At the PBEsol level, the (100) facet of Pd8As2P in C2/m (20.2 Å thin film) shows a calculated band gap of 0.00 eV.
At the PBEsol level, neutral Mg on the Sb site (5-fold site) in MgLa2Ni4Sb3 in P-4m2 (30-atom supercell, referenced to the pure elements) shows a formation energy of 2.25 eV.
At the rev-vdW-DF2 level, the (0001) surface of Rh in R-3m (13.1 Å film) (remark: doubtful: it includes the strain energy of another functional's geometry) shows a surface energy of 2.37 J/m2.
At the LDA level, a neutral Ta vacancy in a sheet of Zr2TaSe6 (36-atom supercell, referenced to the pure elements) (remark: doubtful: it includes the strain energy of another functional's geometry) shows a formation energy of 3.45 eV.
According to HSE06, I on the S site (site 3 of 3) in Cd3S2Te in Fdd2 (1 in every 8 substituted) (remark: doubtful: it includes the strain energy of another functional's geometry) has a substitution energy of 1.40 eV.
At the r2SCAN level, Al on the Si site (site 1 of 3) in Mn11Si5 in Pm-3m (1 in every 10 substituted) (remark: doubtful) shows a density of states within about 0.4 eV of the Fermi level of 0.563 states/eV per atom, a spin polarisation near the Fermi level of 94.66 %, a net spin moment of the cell of 1.001 μB and a largest spin moment on one atom of 3.155 μB.
At the r2SCAN level, the (001) facet of inverse trirutile WV2O6 (17.2 Å thin film) (remark: doubtful: the cells may differ in a second way, such as a distortion that only some of them made, so their differences needn't come from the stated change) shows a spin polarisation near the Fermi level of 97.79 %.
According to r²SCAN+rVV10, Ni on the Cu site (site 2 of 2) in Cu3Sn in I4/mmm (1 in every 24 substituted) has a substitution energy of -0.47 eV.
According to r²SCAN+SOC, Hf3Pt2PdZnIn2 in Amm2 has a density of states within about 0.2 eV of the Fermi level of 0.262 states/eV per atom.
According to r²SCAN+SOC, Hf on the Sc site in LaScTiIr2 in I-4m2 (1 in every 5 substituted) has a substitution energy of -0.07 eV.
According to r2SCAN, Sn2Si5C in I-4 has a density of 4.077 g/cm³, a mean distance to the nearest neighbour of 2.159 Å, a lattice constant a of 5.483 Å, a lattice constant c of 10.56 Å and a mean distance from Sn to its 4 nearest neighbours of 2.596 Å.
According to r²SCAN+rVV10, the (001) facet of La3Co in Pnma (13.0 Å thin film) has a calculated band gap of 0.00 eV. In experiments on bulk La3Co (Pnma), the band gap is 0 eV (a metal, no gap).